compound  space group  case  measured  theory  result
Cs2AcN3Te2  P-3m1, #164  -  -  HSE  theoretical Eg 2.73 eV
LiSiON  P3m1, #156  -  -  HSE  theoretical Eg 5.99 eV
IrCuTeSe3  P21, #4  -  -  r²SCAN  mean atomic volume 20.0 Å³/atom
vanadium oxydichloride  Imm2, #44  u: 7.3, double counting: following, kelvin: 600  -  PBEsol+DMFT at 600 K with U = 7.3 eV  magnetic-ion contribution to the states at the poorer edge of the DMFT gap (0 if there is no gap or a wide band sets it) 79 %
WSrBa2O6  P21, #4  -  -  r²SCAN  ΔEf -2.91 eV per atom
AgSbTe2  R-3m  -  AgSbTe2 (P4/mmm): volume 27.91 Å³/atom (293 K, diffraction)  r²SCAN  mean atomic volume 28.4 Å³/atom
TaFeSr2O6  I4/m, #87  -  TaFeSr2O6 (alloy, Pnma): band gap 2.08 eV (nanostructure, diffuse reflectance)  GGA-PBE  theoretical Eg 0.93 eV
AlZn2LiS4  I-42m, #121  -  -  PBE0  DFT-PBE0 energy gap Eg 4.81 eV
WNBr3  P-1, #2  -  -  r2SCAN+rVV10  calculated density 5.26 g/cm^3; energy relative to competing phases 0 meV/atom; cohesive energy of the solid 4.10 eV per atom
CdHg2O2  C2/m, #12  -  -  HSE  theoretical min. direct gap 1.75 eV
cesium tetrafluorobromate  I4/mcm, #140  -  -  GGA-PBE  calculated density 3.33 g/cm^3; energy relative to competing phases -92 meV/atom; cohesive energy of the solid 2.81 eV per atom
double perovskite YNaCs2Br6  -  -  YNaCs2Br6 (Fm-3m): density 3.9 g/cm³ (Ce-doped)  r2SCAN+rVV10  calculated density 4.04 g/cm^3; energy relative to competing phases -11 meV/atom; cohesive energy of the solid 3.70 eV per atom